DFT results

ordered Hf0.75Zr0.25Se1.25Te0.75 (Pm), -4.5% biaxial strain in the (001) plane, other dimensions held by r2SCAN+rVV10 => total energy per atom referenced to zero strain 43.85 meV per atom, direction-averaged in-plane stress σip (positive for tension) -6.265 GPa
ordered Sr0.5Ca0.5ZrO3 (Cmmm) by r2SCAN+D3(BJ)-ATM => hole conductivity effective mass (directional harmonic mean) 1.279 m_e
Ga2Al3As5 (I-4m2), +0.8% biaxial strain in the (001) plane by CHGNet 0.3.0 (machine-learned potential) => cell volume per atom 23.7 Å3/atom
ilmenite-type SnMnO3, at 7.5 GPa by PBEsol => relative volume change -4.421 %
AlB3P4 (Imm2) by PET-MAD-S 1.6 (machine-learned potential) (remark: doubtful: it includes the strain energy of another functional's geometry) => enthalpy of formation 0.16 eV/atom
Ga4Al2P3As3 (Cm) by GFN1-xTB (tight binding) => Debye temperature from elastic wave velocities 339.8 K
zinc-blende LiI (F-43m) by PBEsol => average electronic part of the relative permittivity 3.290; vs expt.: LiI (Fm-3m): electronic permittivity 3.8
Cd3CuSn2O8 (Pm) by PBE => net magnetic moment μ 0.07 μB per atom
CrMnV2O7 (C2) by PBEsol => cell volume per atom 11.7 Å3/atom
MgAl2SiO6 (P-3m1), -1.5% biaxial strain in the (0001) plane by PBE+D3(BJ) => lattice parameter a 2.858 angstrom, c-axis lattice parameter 14.07 angstrom, density 3.375 g/cc, average nearest-neighbor distance 1.792 angstrom, shortest Al nearest-neighbour distance 1.692 angstrom, first-shell Al bond distance (max.) 1.776 angstrom
Mg3HfSn2O9 (P4/mmm) by mBJ => electron effective mass m* 0.36 m_e
PbY2ZrO6 (R32) by PBEsol => density 6.466 g/cc, average nearest-neighbor distance 2.112 angstrom, lattice parameter a 5.918 angstrom, c-axis lattice parameter 14.54 angstrom, ⟨d⟩ from the Y site to its 6 NNs 2.244 angstrom
ordered TaSi0.5Ge1.5 (Amm2) by PBE => cell volume per atom 16.0 Å3/atom
LiSrLaSn3O9 (P3m1) by PBE => cell volume per atom 13.7 Å3/atom
NiAg (Cmmm) by LDA => net magnetic moment μ 0.05 μB per atom
tausonite (SrTiO3), +1.5% biaxial strain in the (001) plane by PET-OMAD-S (machine-learned potential) => cell volume per atom 12.0 Å3/atom; vs expt.: unstrained SrTiO3 (Pm-3m): volume 11.91 Å³/atom (diffraction)
TaSi3C2Ge2 (Cmm2), at 5 GPa by r2SCAN+rVV10 => average DOS within approximately ±0.2 eV of the Fermi level 0.294 states/eV per atom
KCdSb (P4/nmm) by PET-OMat-S (machine-learned potential) (remark: without LO-TO splitting) => maximum zone-center phonon frequency (no LO-TO splitting) 134 cm⁻¹
Hf3SiO8 (P2/m), at 3 GPa by LAK => hole conductivity effective mass (directional harmonic mean) 2.075 m_e
ordered GeS0.5Se0.5, free-standing 2D crystal by HSE06 => calculated bandgap energy 1.86 eV
In7GaZrSe7 (P3m1) by rev-vdW-DF2 => average DOS within approximately ±0.4 eV of the Fermi level 0.378 states/eV per atom
ordered Cd0.25Zn0.75S (P3m1), -2.4% uniaxial strain along [1-100] by HSE06@PBE => calculated minimum direct energy gap 2.604 eV; vs expt.: Cd0.25Zn0.75S (alloy, P63mc): band gap 3.2 eV (film, optical absorption)
TaMoS2Se2 (P-6m2), -3% biaxial strain in the (0001) plane by PBE+D3(BJ) => lattice parameter a 3.186 angstrom, c-axis lattice parameter 12.46 angstrom, density 7.561 g/cc, average nearest-neighbor distance 2.482 angstrom, shortest Mo nearest-neighbour distance 2.408 angstrom, first-shell Mo bond distance (max.) 2.408 angstrom
La5YO9 (P3m1), -1.2% biaxial strain in the (0001) plane by PBE => cell volume per atom 16.0 Å3/atom